Computed values

As measured, EuS (Fm-3m) has a volume of 26.58 Å³/atom (diffraction). At the HSE06 level, rock-salt EuS shows a volume of 27 Å³/atom.
According to r2SCAN, BaFe₂Al₉ in P6/mmm has a volume of 18 Å³/atom.
At the r2SCAN level, CdZnP₂O₇ in C2 shows a volume of 11 Å³/atom.
Experiment gives NbSe2Br2 (P-1) a volume of 26.08 Å³/atom (diffraction). According to HSE06+D3, NbSe₂Br₂ in P-1 has a volume of 24 Å³/atom.
According to r2SCAN, Ca₃Cu₂Si₂ in P-3m1 has a volume of 25 Å³/atom.
According to r2SCAN, LaPdPtP2 in I-4m2 has a volume of 18 Å³/atom.
At the r²SCAN+rVV10 level, Th₂Ge₂As in I4/mmm shows a volume of 25 Å³/atom.
Experiment gives UO3 (Pm-3m) a volume of 17.82 Å³/atom (diffraction). At the r2SCAN level, UO3 in Pm-3m shows a volume of 18 Å³/atom.
According to r²SCAN+rVV10, Cu₄TiS₄ in I-42m has a volume of 17 Å³/atom.
At the r2SCAN level, NaAu₄Pb in F-43m shows a volume of 21 Å³/atom.
According to r2SCAN, TaRu₃C in Pm-3m has a volume of 13 Å³/atom.
At the r2SCAN level, Mg₂ZnCl₆ in Cm shows a volume of 23 Å³/atom.
According to r2SCAN, Lu₄Mg₈H in Cm (nonmagnetic calculation) has a volume of 23 Å³/atom.
Experimentally, Pt2Ga3 (P-3m1) has a volume of 15.95 Å³/atom (diffraction). At the r²SCAN+rVV10 level, Pt2Ga3 in P-3m1 shows a volume of 16 Å³/atom.
According to r2SCAN, MgPd₂Sb in Fm-3m has a volume of 17 Å³/atom.
According to r2SCAN, PbNbS₂ in P6₃/mmc has a volume of 22 Å³/atom.
Measurements on Hg3Te2Br2 (I213) find a volume of 31.01 Å³/atom (diffraction). At the r²SCAN+rVV10 level, Hg₃Te₂Br₂ in I2₁3 shows a volume of 31 Å³/atom.
At the r2SCAN level, EuNbF₆ in P-1 shows a volume of 13 Å³/atom.
According to r2SCAN, Os₃IrB₄ in Pmm2 has a volume of 10 Å³/atom.
At the r2SCAN level, MgCu₄Al₈ in I4/mmm shows a volume of 15 Å³/atom.
At the r²SCAN+rVV10 level, Pd₃PbH in Pm-3m shows a volume of 14 Å³/atom.
At the r2SCAN level, CaMg₂Al₆O₁₂ in P-6 shows a volume of 9 Å³/atom.
According to r2SCAN, Ir₂GeSi in Pmc2₁ has a volume of 15 Å³/atom.
According to r²SCAN+rVV10, ZrRhZn in Cmcm has a volume of 17 Å³/atom.